Simulation summary

We ran AK13 on CsAgHfF6 in P312 (+4.5% shear strain between [1-100] and [11-20]) and found that its calculated smallest direct gap is 5.583 eV.

When MgZn3Se4 in R3m, rhombohedral is calculated with vdW-DF3-opt2, the calculated smallest direct gap is 1.387 eV.

We ran hybrid DFT (HSE06) on AuCuAl2O4 in P-6m2, hexagonal and found that its calculated smallest direct gap is 2.871 eV.

When Sc2Se3 in C2/c, monoclinic is calculated with evGW0@r²SCAN, the calculated smallest direct gap is 2.226 eV. Experimentally, Sc2Se3 (Fddd) has a band gap of 2.13 eV.

When Ge6SiO8 in F-43m, cubic is calculated with sX-LDA, the calculated smallest direct gap is 3.234 eV.

When Sc6S2Se2Te5 in C2/m is calculated with HISS, the calculated smallest direct gap is 1.673 eV.

We ran hybrid DFT (HSE06) on Sr6ZrO8 in Fm-3m (+4.5% uniaxial strain along [111]) and found that its calculated smallest direct gap is 5.066 eV.

When Pb2Hg4Se3S3 in P1, triclinic is calculated with DD-r²SCANH, the calculated smallest direct gap is 2.187 eV.

We ran DFT-LDA on Zn2STe in P3m1, trigonal (biaxial ε∥ = -2.4%, (11-20) plane) (remark: doubtful: the gap is so narrow that the bands may be crossed or inverted) and found that its calculated smallest direct gap is 0.058 eV.

We ran DFT (PBEsol) on HgAl4Sb4S in R3m, rhombohedral and found that its calculated smallest direct gap is 0.306 eV.

When Cu3TaTe4 in P-43m is calculated with hybrid DFT (HSE06), the calculated smallest direct gap is 2.293 eV.

We ran r²SCAN+D3(BJ)-ATM on wurtzite MgSe in P63mc (-1% biaxial strain in the (0001) plane) and found that its calculated smallest direct gap is 3.486 eV. Measurements on unstrained MgSe (zincblende, F-43m) find a band gap of 4.0 eV.

When TiOs2Sn in Fm-3m, cubic (with the lattice vectors of TiOs2Ge) is calculated with HISS (remark: doubtful), the calculated smallest direct gap is 1.946 eV.

When Mg2Sn2Se3Te in Cm, monoclinic ((100) plane strained biaxially by -3%, remaining dimensions unchanged) is calculated with CAM-B3LYP, the calculated smallest direct gap is 2.985 eV.

We ran hybrid DFT (HSE06) on SrCaSn2O6 in Imm2, orthorhombic and found that its calculated smallest direct gap is 3.827 eV.

When RbCdCl3 in P63/mmc is calculated with hybrid DFT (HSE06), the calculated smallest direct gap is 4.921 eV.

When Li3N in Pm-3m, cubic is calculated with BEEF-vdW, the calculated smallest direct gap is 1.760 eV.

When Pb2SeTe in Pmmn is calculated with hybrid DFT (HSE06), the calculated smallest direct gap is 0.398 eV. Experimentally, PbSe0.5Te0.5 (alloy, Fm-3m) has a band gap of 0.3 eV (300 K, optical gap).

We ran hybrid DFT (HSE06) on Zn2SeTe in R3m, rhombohedral and found that its calculated smallest direct gap is 1.532 eV. Experiment gives ZnSe0.5Te0.5 (alloy, F-43m) a band gap of 2.12 eV.

When RbInS2 in I4/mcm, tetragonal is calculated with DFT (r2SCAN), the calculated smallest direct gap is 2.738 eV.

When Cd6ZnSe7 in R3m, rhombohedral is calculated with DFT (PBEsol), the calculated smallest direct gap is 0.495 eV.

We ran DFT (r2SCAN) on YScAlN3 in P3m1 (+2.4% uniaxial strain along [1-100]) and found that its calculated smallest direct gap is 1.913 eV.

We ran DFT (r2SCAN) on B5N2P2As in I-4m2, tetragonal (at 5 GPa) and found that its calculated smallest direct gap is 0.424 eV.

We ran DFT (PBEsol) on Y6MoO12 in R-3 and found that its calculated smallest direct gap is 2.392 eV.

When Sc2SnSi3O11 in P1, triclinic (with the lattice vectors of Al2SnSi3O11) is calculated with MS1, the calculated smallest direct gap is 4.078 eV.

We ran AM05 on PbGe2Si5 in I-42m, tetragonal (remark: doubtful: the gap is so narrow that the bands may be crossed or inverted) and found that its calculated smallest direct gap is 0.288 eV.

We ran HSE06+D3(BJ) on NbOIBr2 in C2, monoclinic and found that its calculated smallest direct gap is 2.065 eV, its hole mass (harmonic mean over directions) is 1.475 m_e, its shear modulus (Hill average) is 13.04 GPa, its Young's modulus (Hill average) is 31.76 GPa and its Poisson's ratio (Hill average) is 0.217.

When zircon-type LuPO4 in I4_1/amd, tetragonal (at 16 GPa) is calculated with hybrid DFT (HSE06), the calculated smallest direct gap is 8.725 eV. In experiments on LuPO4 (I41/amd) at ambient pressure, the band gap is 8.3 eV.

When ZnSiN2 in R-3m, rhombohedral (+1% strain applied along the [11-20] axis) is calculated with hybrid DFT (HSE06), the calculated smallest direct gap is 4.196 eV.

We ran DFT (r2SCAN) on KGaO2 in Pna2_1, orthorhombic (with the lattice vectors of KAlO2) and found that its calculated smallest direct gap is 4.106 eV.

When ilmenite-type NaNbO3 is calculated with hybrid DFT (HSE06), the calculated smallest direct gap is 5.674 eV. When NaNbO3 (Pbcm) is measured, the smallest direct gap is 4.45 eV (295 K, spectroscopic ellipsometry).

When SrGa2O4 in P21 (on the lattice of SrAl2O4) is calculated with DFT-LDA, the calculated smallest direct gap is 3.133 eV.